RbHgScF₆ (P312, #149)
functional: DFT-PBEsol
average volume per atom: 19 Å3/atom

monoclinic NbTe2 (C2/m)
functional: r²SCAN+D3(BJ)
average volume per atom: 26 Å3/atom
measured: volume = 26.20 Å³/atom (diffraction)

BaSrZnSb₂ (Cmc2₁, #36)
functional: PET-OMat-S (machine-learned potential)
average volume per atom: 35 Å3/atom

V2CGe (P63/mmc), at 9 GPa
functional: WC
average volume per atom: 11 Å3/atom

CuGeTe (Pmn2₁, #31)
functional: optPBE-vdW
average volume per atom: 22 Å3/atom

ZrZnCu4 (F-43m)
functional: DFT-PBEsol
average volume per atom: 13 Å3/atom

Ir₂NiCuAl₄ (Cmmm, #65)
functional: vdW-DF2
average volume per atom: 14 Å3/atom

ScMo₅ (P4/mmm, #123)
functional: HSE03
average volume per atom: 16 Å3/atom

TaNb₂SiC₄ (P3m1, #156)
functional: BEEF-vdW
average volume per atom: 13 Å3/atom

KRb2Nb3O9 (P3m1)
functional: PET-MAD-S 1.6 (machine-learned potential)
average volume per atom: 14 Å3/atom

TiRhAl₆ (P4/mmm, #123)
functional: rMS-RPBEl
average volume per atom: 15 Å3/atom

Ti2S3 (R-3m)
functional: optB86b-vdW
average volume per atom: 18 Å3/atom